Q: What does DFT-r2SCAN give for a (010)-oriented Mg2AgInSe4 surface in Cm, #8 (thickness t = 8.5 Å)?
A: The E_vac − E_CBM is 4.1 eV.

Q: What does DFT-PBEsol give for a (10-10)-oriented V2WB6 surface in P6/mmm, #191 (thickness t = 18.1 Å)?
A: The mean density of states in a window of roughly ±0.2 eV centred on E_F is 0.452 states/eV per atom.

Task: estimate the MS0 result for Pb substituting for Mo (6-fold site) in WMo9Ge6 in C2 (1 in 18).
Answer: mean density of states in a window of roughly ±0.4 eV centred on E_F 0.717 states/eV per atom

Q: What does r²SCAN+D3(BJ) give for WSSe in Pmma, #51?
A: The directional harmonic mean hole mass ⟨1/m_h*⟩⁻¹ is 0.745 m0.

Q: What does DFT-r2SCAN give for a neutral silicon vacancy in La2Zn4Al3Si in P-4m2, #115 (40-site supercell)?
A: The mean density of states in a window of roughly ±0.4 eV centred on E_F is 0.301 states/eV per atom.

Q: What does DFT-r2SCAN give for zinc substituting for nickel in γ′-Ni3Al (1 of 24 replaced)?
A: The unit-cell edge length a is 3.535 angstrom, the average distance from the dopant site to its 12 nearest neighbors is 2.526 angstrom and the volume change per atom is 0.708 %.

Task: estimate the PET-OMat-S (machine-learned potential) result for PtFe in Pmma.
Answer: volume per atom 13 Å3/atom
In the lab, PtFe (P4/mmm) shows a volume of 13.80 Å³/atom (diffraction).

Task: estimate the r²SCAN+D3(BJ) result for a (10-10)-oriented RbMo3Se3 surface in P63/m, #176 (thickness t = 8.0 Å).
Answer: work function 2.9 eV

Task: estimate the DFT-HSE06 result for nitrogen substituting for oxygen in K3WO3F3 in R3, #146 (1 of 9 replaced).
Answer: unit-cell edge length a 6.257 angstrom, lattice parameter c 15.58 angstrom, mean nearest-neighbor distance d_NN of the dopant site 1.844 angstrom and volume change per atom 0.868 %

Q: What does LC-ωPBE give for a neutral bromine vacancy in Li2ClBr in P-4m2, #115 (32-site supercell) (remark: doubtful)?
A: The calculated largest energy gap near the Fermi level is 5.938 eV.

Q: What does DFT-r2SCAN give for La2AsSe in R-3m?
A: The mean density of states in a window of roughly ±0.4 eV centred on E_F is 0.410 states/eV per atom.

Q: What does rVV10 give for germanium substituting for indium in Sc3In2Al in P4/mmm, #123 (1 of 8 replaced)?
A: The mean density of states in a window of roughly ±0.4 eV centred on E_F is 0.862 states/eV per atom.